According to MACE-MPA-0 (machine-learned potential), O6 Te1 W1 in P3 has a V/N of 12.7 Å3/atom. According to EAM (force field), Co2 Fe1 Ni9 in P4/mmm (pressure: 4 GPa) has a V/N of 10.8 Å3/atom. According to PET-OMat-S (machine-learned potential), La1 Sb1 in P6_3/mmc has a V/N of 43.4 Å3/atom. Experimentally, La1 Sb1 (Fm-3m) has a volume of 33.93 Å³/atom (diffraction). According to DFT (r2SCAN), rutile TaO2 (-1.2% (110) biaxial strain) has a V/N of 11.5 Å3/atom. In experiments on unstrained TaO2 (I41/a), the volume is 11.31 Å³/atom (diffraction). According to DFT (r2SCAN), I6 K2 Sn1 in P4/mnc has a V/N of 42.5 Å3/atom. According to r²SCAN+rVV10, Hf1 S6 Se2 Zr3 in P3m1 has a V/N of 23.7 Å3/atom. According to revTPSS, Cd1 Hg4 Te5 in I-4 has a V/N of 35.5 Å3/atom. At the PET-OMAD-S (machine-learned potential) level, Al2 Ga5 N7 in Imm2 (Imm2 atomic arrangement with 43% mixed pairs) shows a V/N of 11.1 Å3/atom. According to DFT (r2SCAN), Y2C3N6 in R-3c has a V/N of 16.2 Å3/atom. According to mBEEF, Cd2 Hg2 S1 Te3 in P1 (uniaxial strain ∥ [001]: -2%) has a V/N of 32.5 Å3/atom. At the DFT-PBEsol level, Cd1 Mg1 Se2 in P3m1 shows a V/N of 27.2 Å3/atom. According to r²SCAN+D3(BJ)-ATM, In1 Sr1 in R-3m (relaxed from the CuPt structure type) has a V/N of 35.9 Å3/atom. According to DFT-PBEsol, Au1 Li2 Sb1 in F-43m (uniaxial strain ∥ [110]: +1.5%) has a V/N of 17.3 Å3/atom. In experiments on unstrained Au1 Li2 Sb1 (F-43m), the volume is 16.71 Å³/atom (diffraction). According to DFT (r2SCAN), C1 Ge4 Si3 in R3m has a V/N of 19.0 Å3/atom. According to DFT-PBEsol, Ba1 Ir1 O6 Pt1 in P312 (remark: doubtful) has a V/N of 15.0 Å3/atom. At the MS-B86bl level, Fe2 In1 Si1 in P4/mmm shows a V/N of 12.7 Å3/atom. At the DFT-PBEsol level, Al1 Co1 Mn2 in F-43m (-1.5% (110) biaxial strain) (remark: doubtful) shows a V/N of 11.0 Å3/atom. According to r²SCAN+D3(BJ), Pt3SeS3Te2 in P3m1 (P3m1 order with 33% unlike pairs) has a V/N of 20.4 Å3/atom. At the r²SCAN+rVV10 level, Cl2 Fe1 N3 S1 Se1 in P-1 shows a V/N of 18.4 Å3/atom. At the DFT-PBEsol level, Zr6Co4AgAu in I4/mmm (-0.5% uniaxial strain along [001]) shows a V/N of 16.7 Å3/atom. At the DFT (LDA) level, CaSn2Te3 in P-3m1 (+1% biaxial strain in the (0001) plane) shows a V/N of 31.1 Å3/atom. According to MS1, Ni3Ga in I4/mmm has a V/N of 10.9 Å3/atom. According to rigid-ion Morse (force field), Ca2 O4 Ti1 in P4_122 has a V/N of 13.8 Å3/atom. According to hybrid DFT (HSE06), ZrSi2 in P6222 has a V/N of 16.4 Å3/atom. In experiments on ZrSi2 (Cmcm), the volume is 16.71 Å³/atom (diffraction). At the EAM (force field) level, CsCl-type PdAl (+1.6% (001) biaxial strain) shows a V/N of 15.6 Å3/atom. According to DFT (LDA), Hg2ZnS2Se in I4mm has a V/N of 19.4 Å3/atom. At the DFT-PBEsol level, Sn1 Ti5 in Cmmm shows a V/N of 17.2 Å3/atom. According to DFT (r2SCAN), La1 Mg3 Sc2 in P4/mmm has a V/N of 25.8 Å3/atom. According to DFT-PBEsol, Pd2In3 in P-3m1 has a V/N of 19.6 Å3/atom. At the hybrid DFT (HSE06) level, Al1 Ni1 Sn1 in F-43m shows a V/N of 17.0 Å3/atom. According to rSCAN, O4 Sc1 Ta1 in Cmmm (uniaxial strain ∥ [010]: -1%) has a V/N of 11.8 Å3/atom. According to DFT (r2SCAN), Mn2 P1 Rh3 in P-3m1 has a V/N of 13.7 Å3/atom.